Task: estimate the PET-OMAD-S (machine-learned potential) result for trigonal ordered W0.375Mo0.625N (P-3m1) ((0001) plane strained biaxially by -3%).
Answer: E_strain 37.50 meV per atom and half-trace of the in-plane stress tensor (compression negative) -21.53 GPa

Task: estimate the PET-MAD-S 1.6 (machine-learned potential) result for orthorhombic ZrVSi2 (Pmc2_1).
Answer: bulk modulus K 151 GPa

Q: What does LAK give for Sr2ZrSnO6 (Amm2)?
A: The calculated direct band gap is 4.875 eV.

Q: What does DFT-PBE give for orthorhombic Sr2TiSnO6 (Pmm2)?
A: The cell volume per atom is 13.2 Å^3/atom.

Task: estimate the DFT (r2SCAN) result for cubic perovskite lanthanum chromite (remark: not the ground state).
Answer: cell volume per atom 11.7 Å^3/atom
Experimentally, it has a volume of 11.86 Å³/atom (diffraction).

Task: estimate the rev-vdW-DF2 result for WSe2 (P63/mmc) (on the lattice of WS2).
Answer: average nearest-neighbor distance 2.512 Å and mean Se-site bond distance (CN = 3) 2.512 Å

Q: What does DFT (LDA) give for rhombohedral BeGeS3 (R3m) ((0001) plane strained biaxially by -1.6%)?
A: The cell volume per atom is 17.2 Å^3/atom.

Q: What does SevenNet-l3i5 (machine-learned potential) give for orthorhombic ordered ZrGe0.5Si0.5O4 (Pmmm)?
A: The formation enthalpy is -2.57 eV/atom.